First-principles data

compound, symmetry, functional, theoretical band gap [eV], observed
tetragonal TiCaLi2O4, I-42m, HSE06, 6.40, -
orthorhombic BiCuK2, Cmcm, HSE06, 1.39, -
monoclinic K2SiTe3, C2/m, r2SCAN, 1.03, -
LuCuTe2, P63mc, HSE06, 1.24, -
WB, P-6m2, PBE, 0.00, "WB (β, orthorhombic Bf CrB-type, Cmcm): band gap = 0 eV (metallic, no gap)"
tetragonal HgTl2F4, I4/mmm, HSE06, 3.71, -
zinc blende cobalt(II) oxide, F-43m, HSE06, 2.36, -
triclinic Au5Ag3S4, P1, HSE06, 1.72, -
wurtzite-stannite HgCu2SiS4, -, HSE06, 1.68, -
rhombohedral Tc2BiNaO6, R3, HSE06, 2.14, -
Na3Mn2SbO6, C2/m, HSE06, 2.69, -
KNaAl2S4, P21, HSE06, 4.73, -
2H-tantalum ditelluride, -, r2SCAN+rVV10, 0.00, "TaTe2 (C2/m): band gap = 0 eV (metallic, no gap)"
rhombohedral Rh3FeMg2S8, R3m, r2SCAN, 0.65, -
trigonal Mg2SrAs2, P-3m1, HSE06, 1.95, -
tetragonal PbCdPo2, P-42_1m, HSE06, 0.29, -
hexagonal AcHCl2, P6_3/mmc, rev-vdW-DF2, 4.28, -
Li4MnCu4P, P4/n, r2SCAN, 0.00, -
ZnSeO3, Pnma, PBE, 3.51, -
orthorhombic sodium fluoride (NaF), Cmcm, HSE06, 8.15, "NaF (phase not stated): band gap = 11.5 eV (single crystal, direct)"
monoclinic Zr2ThS4, P2/m, r2SCAN, 0.00, -
monoclinic PtLu2SrO6, P2_1, PBE, 2.09, -
monoclinic CuLi2O3, C2/m, r2SCAN, 0.00, -
orthorhombic ThAgKS3, Cmcm, HSE06, 3.39, -